Experimentally, AlN (P63mc) has an ionisation energy of 9.5 eV (air-exposed epitaxial film, unchanged after sputter and anneal, synchrotron ARUPS). LAK predicts that the (10-10) surface of wurtzite AlN in P63mc (10.8 Å film) has an IP of 5.88 eV.
DFT-PBEsol predicts that B1 magnesium selenide(001) (10.9 Å film) has an electron affinity of 3.39 eV.
PBEsol+D3(BJ) gives CuPt-ordered Ga<sub>2</sub>PAs(11-20) in R3m, #160 (3.9 Å film) (remark: doubtful: it includes the strain energy of another functional's geometry) a surface energy per unit area of 0.89 J/m2.
DFT (r2SCAN) gives BST50 in Fm-3m, #225 (remark: doubtful: it includes the strain energy of another functional's geometry) an alloy formation enthalpy from the Pm-3m parent compounds SrTiO<sub>3</sub> and BaTiO<sub>3</sub> of 8.267 meV per atom.
DFT (r2SCAN) gives Ru<sub>4</sub>CoNiAl<sub>6</sub>(010) in Cmmm, #65 (6.2 Å film) an electronic density of states near the Fermi level (within about 0.2 eV) of 0.532 states/eV per atom, a spin polarisation near the Fermi level of -10.90 % and a maximum local spin moment of 1.085 μB.
RPBE predicts that a (0001)-oriented film of tungsten disilicide (about 9 Å thick, with Sn for the outermost Si) has an electronic density of states near the Fermi level (within about 0.2 eV) of 0.712 states/eV per atom.
rVV10 predicts that the neutral Vac<sub>Sb</sub> defect (next to 6 Te) in GeSb<sub>2</sub>S<sub>2</sub>Te<sub>2</sub> in R3m, #160 (28-atom cell) has an average outward relaxation of the first-neighbor shell around the defect of -0.096 Å and a max. displacement of host atoms of 0.377 Å.
rVV10 predicts that the Bi<sub>Ta</sub> defect in TaW<sub>2</sub>MoN<sub>4</sub> in P-3m1, #164 (1 in 4) (remark: doubtful: it includes the strain energy of another functional's geometry) has a ΔE<sub>sub</sub> of 6.00 eV.
DFT-PBEsol gives a neutral Cs vacancy in CsRbO in I-4m2 (under -0.5% of biaxial strain in the (001) plane, 24-atom cell) a M<sub>tot</sub> per cell of 1 μB and a maximum local spin moment of 0.157 μB.
Experiment gives Ga2O3 (C2/m) a band gap of 4.56 eV (monoclinic beta, ceramic, UV-vis absorption). HSE06@PBE gives β-gallium oxide in C2/m, #12 a calculated band gap of 4.02 eV.
DFT-PBE predicts that cotunnite-type calcium fluoride(001) (10.4 Å film) has an electron affinity of 1.05 eV.
DFT (LDA) gives MgCdSeS in Cm, #8 a hole effective mass (harmonic mean over directions) of 0.373 m_0 and an alloy formation enthalpy from the P3m1 parent compounds MgCdS<sub>2</sub> and MgCdSe<sub>2</sub> of 6.093 meV per atom.